{"compound": "Ag2 Ba1 Se3 Sr1", "space_group": "Cm", "method": "N12", "enthalpy of mixing ΔH_mix from the C2/m end members Ba2Ag2Se3 and Sr2Ag2Se3 [meV/atom]": 7.592}
{"compound": "Ge1 Li1 Rh2", "space_group": "Immm", "method": "r2SCAN", "electronic DOS in a window of about ±0.4 eV centered on the Fermi energy [states/eV per atom]": 0.257}
{"compound": "gray arsenic", "space_group": "R-3m", "system": "uniaxial [11-20] strain of -2%", "method": "rVV10", "remark": "without LO-TO splitting", "highest optical phonon frequency at Γ [cm⁻¹]": 253, "observed": "unstrained As (R-3m): highest zone-centre phonon 257 cm⁻¹ (A1g mode, crystalline arsenic, Raman)"}
{"compound": "Br6 Hf1 Rb2", "space_group": "I4/m", "method": "LDA", "remark": "doubtful", "orientationally averaged effective hole mass (harmonic average) [m_0]": 1.011}
{"compound": "Zr2InGa", "space_group": "P4/mmm", "method": "MS2", "computed energy gap [eV]": 0.0}
{"compound": "CsCl-type potassium hydride", "space_group": "Pm-3m", "system": "biaxially strained by +1.2% in the (001) plane", "method": "PBEsol", "strain-induced change in total energy [meV/atom]": 0.701, "mean in-plane normal stress in the tension-positive convention [GPa]": 0.622}
{"compound": "CrAu5", "space_group": "Cmmm", "system": "on the lattice of WAu5", "method": "BLYP", "total magnetic moment per atom [μ_B/atom]": 0.7}
{"compound": "Al1 In1 P2", "space_group": "P3m1", "system": "biaxially strained by +3% in the (0001) plane", "method": "PBEsol", "computed direct band gap [eV]": 1.254, "observed": "Al0.5In0.5P (alloy, F-43m): smallest direct gap 2.69 eV (film, 5 K)"}
{"compound": "Al5 Ba1", "space_group": "P6/mmm", "method": "r2SCAN", "phonon-limited in-plane resistivity ρ_ab at 300 K [micro-ohm cm]": 16.26, "phonon-limited resistivity along the c axis at 300 K [micro-ohm cm]": 98.45, "total EPC strength λ": 0.913, "electron mean free path at 300 K [nm]": 6.220}
{"compound": "zinc-blende manganese telluride", "method": "optB88-vdW", "remark": "not the ground state", "cell volume per atom [A^3/atom]": 32, "observed": "MnTe (P63/mmc): volume 24.89 Å³/atom (diffraction)"}
{"compound": "ZrCdGa2", "space_group": "P4/mmm", "method": "HSE06", "K_0 [GPa]": 100}
{"compound": "manganese aluminum boride MAB phase", "method": "HSEsol", "computed energy gap [eV]": 0.0, "observed": "band gap 0 eV (metallic, no gap)"}
{"compound": "Ag1 Br1 Cl3 Ga1", "space_group": "P1", "system": "uniaxial [100] strain of -2%", "method": "HISS", "computed direct band gap [eV]": 5.461}
{"compound": "B4 Co2 Nb1", "space_group": "Immm", "method": "PBEsol", "computed energy gap [eV]": 0.0}
{"compound": "Cd2 O5 Sc2", "space_group": "R3m", "method": "PBEsol", "G_Hill [GPa]": 31.17, "aggregate Young's modulus Y (VRH) [GPa]": 87.07, "elastic stiffness constant C11 [GPa]": 196.5, "elastic stiffness constant C12 [GPa]": 132.7, "elastic stiffness constant C13 [GPa]": 92.19}
{"compound": "Al3 Ni5", "space_group": "Cmmm", "system": "(010) in-plane biaxial strain of +3%, no out-of-plane cell relaxation", "method": "PBEsol", "electronic DOS in a window of about ±0.2 eV centered on the Fermi energy [states/eV per atom]": 0.504, "strain-induced change in total energy [meV/atom]": 24.22, "mean in-plane normal stress in the tension-positive convention [GPa]": 10.57}